formula; space group; system; functional; remark; computed band gap [eV]; experiment
MgCd2Cl6; P-31m; -; revPBE+D3(BJ); -; 3.9; -
trigonal GaInP2(11-20) slab; P3m1, No. 156; 8.0-Å-thick slab; HSE06@PBE; -; 2.3; bulk GaInP2 (alloy, F-43m): band gap = 1.9 eV (295 K)
GaBN2; P3m1; (11-20) surface, 5.7 Å film; HSE06@PBE; -; 3.1; -
tetragonal AlB2N3(100) slab; I-4m2, No. 119; 8.1-Å-thick slab; HSE06@PBE; -; 2.8; -
wurtzite AlP; P63mc; (10-10) surface, 16.6 Å film; GLLB-SC; -; 3.2; bulk AlP (F-43m): band gap = 2.45 eV (300 K, indirect absorption edge)
rhombohedral Ga2S3(11-20) slab; R-3, No. 148; 12.4-Å-thick slab; r2SCAN+rVV10; doubtful: the cells may differ in a second way, such as a distortion that only some of them made, so their differences needn't come from the stated change; 2.0; bulk Ga2S3 (Cc): band gap = 3.4 eV
rutile TiO2; P42/mnm; (101) surface, 12.5 Å film; hybrid DFT (HSE06); -; 3.4; bulk TiO2 (rutile, P42/mnm): band gap = 3.05 eV (approximate)
MoSe3TeW; -; 2D form; DFT (PBEsol); -; 1.4; -
cubic Al4La3O12Y; Im-3m, No. 229; -; PBE0+D3(BJ); -; 5.4; -
GaAl2PAs2; Cm; -; hybrid DFT (HSE06); -; 2.1; -
TaNi3; Pmmn; (100) surface, 6.3 Å film; vdW-DF-cx; -; 0.0; -
CdCl2-type CoCl2; R-3m; sheet, 1 layer; hybrid DFT (HSE06); -; 4.2; CoCl2 (R-3m): band gap = 3.9 eV (film, 1 layer, scanning tunnelling spectroscopy at low temperature)
orthorhombic Se2Si; Ibam, No. 72; -; PBE+D3; -; 1.6; Se2Si (phase not stated): band gap = 2.4 eV
tetragonal CoFe4(001) slab; I4/mmm, No. 139; 21.4-Å-thick slab; LDA (VWN); -; 0.0; -
ZrTi2SnS8; Pm; sheet, 1 layer; DFT-LDA; -; 0.2; -
SnTiO4; P312; -; LDA+U; doubtful: it relaxed to a cell whose proportions differ from the given one's by over 8%; 3.1; -